cubic Laves phase ZrV$_2$, (001) biaxial strain, ε = -1.2% / r2SCAN / V/N: 16 Å³/atom [expt.: unstrained ZrV2 (Fd-3m): volume 17.01 Å³/atom (diffraction)]